Compound; Symmetry; System; Method; Remark; Ionisation energy [eV]; measured
IrKCs2F6(110) surface; Fm-3m; 6.4 Å slab; DFT (PBEsol); -; 3.57; -
Cs2AgBiCl6; I4/m; (100) surface, 11.3 Å film; DFT (r2SCAN); -; 5.80; Cs2AgBiCl6 (Fm-3m): ionisation energy = 6 eV (film, UPS)
AsP5; Cm; ultrathin sheet, 3 monolayers; HSE06+D3; doubtful; 5.30; -
NiLi2O2; -; film, in (0001) orientation,, approximately 10 Å thick; HSE12; -; 4.38; -
P4N6O; Pnnm; (010) surface, 6.9 Å film; r²SCAN+D3(BJ)-ATM; -; 6.85; -
Rh2SrO6(11-20) surface; P-31m; 7.8 Å slab; DFT (PBEsol); doubtful; 5.71; -
InSb5Te9; Cm; ultrathin sheet, 2 monolayers; r²SCAN+D4; doubtful; 5.01; -
CdCu2GeSSe3(010) surface; Cm; 16.0 Å slab; hybrid DFT (HSE06); -; 5.99; -
PtBaTeO6(11-20) surface; P312; 10.5 Å slab; DFT (PBEsol); doubtful: the cells may differ in a second way, such as a distortion that only some of them made, so their differences needn't come from the stated change; 5.46; -
Pb4SSeTe2(010) surface; Cm; 11.0 Å slab; DFT (PBEsol); -; 4.64; -
MnScCsBr6(11-20) surface; P312; 6.8 Å slab; DFT (r2SCAN); -; 6.72; -
ZrHfSe2Te2; Pm; ultrathin sheet, 2 monolayers; HSE06+D3(BJ); doubtful: this k-mesh is coarse for a metal; 5.13; -
MnK2Cl4Br2(101) surface; I4/mmm; 22.6 Å slab; vdW-DF-C09; -; 6.16; -
W2Ta2S7Se; Cm; ultrathin sheet, 2 monolayers; HSE06+D3(BJ); doubtful; 6.04; -
AuBa2Sb; -; film, in (110) orientation,, ~12 Å thick, indexed on the ordered crystal's axes; DFT (PBEsol); -; 3.08; -
ZrTi3Se8; -; neutral Zr-on-Ti antisite in a sheet, 36-atom cell; HISS; -; 5.95; -
TlCO2H(001) surface; Pnna; 5.8 Å slab; DFT (PBEsol); -; 6.35; -
AgNO3(001) surface; P2_12_12; 20.4 Å slab; r²SCAN+SOC; -; 6.65; -
In2SeS; -; ultrathin sheet; vdW-DF-C09; -; 6.31; -
RbCuO2; Cmcm; (100) surface, 9.7 Å film; hybrid DFT (HSE06); -; 4.68; -
Zn2HgMgS4(11-20) surface; R3m; 9.8 Å slab; DFT (LDA); -; 5.91; -
ZnCdMgTe3(010) surface; Imm2; 11.2 Å slab; DFT (r2SCAN); -; 5.63; -
BSe; -; neutral Se vacancy in a sheet, 36-atom cell; WC; -; 4.51; -
In5N2As2Sb; Cm; (010) surface, 8.0 Å film; DFT (PBEsol); -; 4.84; -